DFT results

ordered Mo0.75W0.25O3 (Cm) was studied in HSE06, where its calculated band gap equals 2.52 eV.

Within HSE06, Ag3ZnPt4La2 (C222) ((100)-plane biaxial strain: -2%) is found to have a calculated band gap of 0.00 eV.

Mg2SrTeO6 (R-3) (at p = 10 GPa) was studied in QSGW, where its calculated band gap equals 7.62 eV.

InLuP2O8 (I-4m2) was studied in RS-DDH, where its calculated band gap equals 6.60 eV.

Within HSEsol, Ag3Zn2Sr (P6/mmm) is found to have a calculated band gap of 0.00 eV.

Within r2SCANh, CdHgTe2 (P-4m2) (at 8 GPa) is found to have a calculated band gap of 1.15 eV.

Within PBEsol, ZnYCdCa (P4mm) (with the lattice vectors of CaMgYZn) is found to have a calculated band gap of 0.00 eV.

AgNCO (Cmcm) (+1% biaxial strain in the (100) plane) was studied in GLLB-SC, where its calculated band gap equals 3.45 eV. As measured, unstrained AgNCO (Cmcm) has an optical gap of 4.0 eV (optical).

Within PBEsol, CdCsP (P6_3/mmc) is found to have a calculated band gap of 0.33 eV.

MgZrN2 (R-3m) was studied in B3PW91, where its calculated band gap equals 2.50 eV.

Zn2CaAs2 (P-3m1) ((0001)-plane biaxial strain: -3%) was studied in LDA, where its calculated band gap equals 0.60 eV.

Within HISS, Sr2CN2F2 (P-3m1) (uniaxial strain ∥ [1-100]: -0.5%) is found to have a calculated band gap of 5.59 eV.

Within r2SCAN50, In6NP4As (P3m1) (at p = 1 GPa) is found to have a calculated band gap of 1.98 eV.

Within r2SCAN, Cu2Ni (P-3m1) (+2.25% [11-20] uniaxial strain, lateral dimensions fixed) is found to have a calculated band gap of 0.00 eV.

GaIn3Ca2Te8 (Pm) (biaxially strained by +3.6% in the (010) plane, cell otherwise fixed) was studied in HSE06, where its calculated band gap equals 1.58 eV.

AlGaPSb (P-4m2) (at p = 6 GPa) was studied in LDA+SOC (remark: doubtful: the gap is so narrow that the bands may be crossed or inverted), where its calculated band gap equals 0.14 eV.

InPd5Sb (P4/mmm) was studied in HSE06, where its calculated band gap equals 0.00 eV.

ZnGeN2 (I-42d) was studied in WC, where its calculated band gap equals 1.61 eV. As measured, ZnGeN2 (Pna21) has a band gap of 3.4 eV (vapor-liquid-solid grown, photoluminescence).

MgNaAt3 (P6_3/mmc) (at p = 3 GPa) was studied in HSE06, where its calculated band gap equals 2.10 eV.

double perovskite ReBa2LiO6 was studied in HSE06, where its calculated band gap equals 3.15 eV.

Within HSE06, Rb4SeSO6 (P3m1) is found to have a calculated band gap of 5.58 eV.

ZnCuAgSiSe4 (I-4) ((100)-plane biaxial strain: -1%) was studied in HSE06, where its calculated band gap equals 1.42 eV.

Within HSE12, Cu3ScMg2 (P4/mmm) (with the lattice vectors of Mg2ScPd3) is found to have a calculated band gap of 0.00 eV.

Within vdW-DF2, Bi2S2Te (C2/m) is found to have a calculated band gap of 0.90 eV.